Computed values

Experiment gives the (111) surface of Au (Fm-3m) a work function of 5.26 eV (fcc, single crystal, (111) face).
Task: estimate the WC result for the (111) surface of Au (Fm-3m) (11.8 Å film).
Answer: work function 5.3 eV

Q: What does DFT-PBE give for the (100) surface plane of PtNiSi₂ (platinum nickel silicide) (Pmn2₁, no. 31) (3.5 Å thick)?
A: The work function is 4.6 eV.

Task: estimate the DFT-r2SCAN result for an isolated sheet of IrO₂ (iridium oxide).
Answer: lattice constant a 3.128 Å and height between the outermost atoms 1.805 Å

Task: estimate the WC result for a (100)-oriented t-ZrO₂ surface (3.6 Å thick).
Answer: ionization potential 6.2 eV

Task: estimate the DFT-PBEsol result for a (100)-oriented intermetallic LaPd₂Al₂ surface (P4/nmm, no. 129) (6.6 Å thick).
Answer: surface energy 1.3 J/m2

In experiments on Pb (P63/mmc), the volume is 29.31 Å³/atom (diffraction).
Q: What does DFT-PBE give for hexagonal close-packed Pb?
A: The volume is 32 Å³/atom.

Task: estimate the PET-OMAD-S (machine-learned potential) result for PdPtCd₄MgZn (Fmm2, no. 42).
Answer: volume 17 Å³/atom

Q: What does DFT-PBEsol give for InAl₂As₂Sb (Imm2, no. 44)?
A: The lattice constant a is 4.201 Å, the lattice constant b is 12.68 Å, the lattice constant c is 5.943 Å, the density is 4.622 g/cm³, the mean distance to the nearest neighbour is 2.522 Å and the shortest distance between two atoms is 2.461 Å.

Task: estimate the DFT-PBEsol result for a (110)-oriented chalcopyrite AgGaSe₂ surface (4.3 Å thick).
Answer: ionization potential 5.9 eV

Q: What does DFT-PBEsol give for a sulfur atom occupying an arsenic lattice site (next to 3 Al and 1 Ga) in ordered Ga₀.₂Al₀.₈As (Cm, no. 8) (1 out of 15)?
A: The lattice constant a is 6.948 Å, the lattice constant b is 20.06 Å, the lattice constant c is 4.004 Å, the mean distance from the doped site to its 4 nearest neighbours is 2.458 Å and the change in volume per atom is -0.758 %.

Experiment gives MoSi2 (I4/mmm) a work function of 4.73 eV.
Task: estimate the DFT-HSE06 result for a (0001)-oriented hexagonal MoSi₂ surface (11.0 Å thick).
Answer: work function 4.2 eV

Q: What does DFT-PBEsol give for a (110)-oriented intermetallic NiCuAl surface (I4mm, no. 107) (8.2 Å thick)?
A: The work function is 4.9 eV.

Task: estimate the HSE06@PBE result for an isolated sheet of LiAgReI₆ (lithium silver rhenium iodide) (R3, no. 146) (1 ML).
Answer: ionization potential 6.4 eV

Task: estimate the PET-OMat-S (machine-learned potential) result for a (100)-oriented intermetallic Ru₃Co surface (Imm2, no. 44) (4.0 Å thick).
Answer: surface energy 2.9 J/m2

As measured, CsPbI3 (Pnma) has a volume of 44.51 Å³/atom (295 K, diffraction).
Q: What does PET-MAD-S 1.6 (machine-learned potential) give for alpha-CsPbI₃ (Pm3̄m, no. 221)?
A: The volume is 51 Å³/atom.

Q: What does DFT-PBEsol give for Ca₂TiSnO₆ (calcium titanium tin oxide) (R3, no. 146)?
A: The static dielectric constant is 15.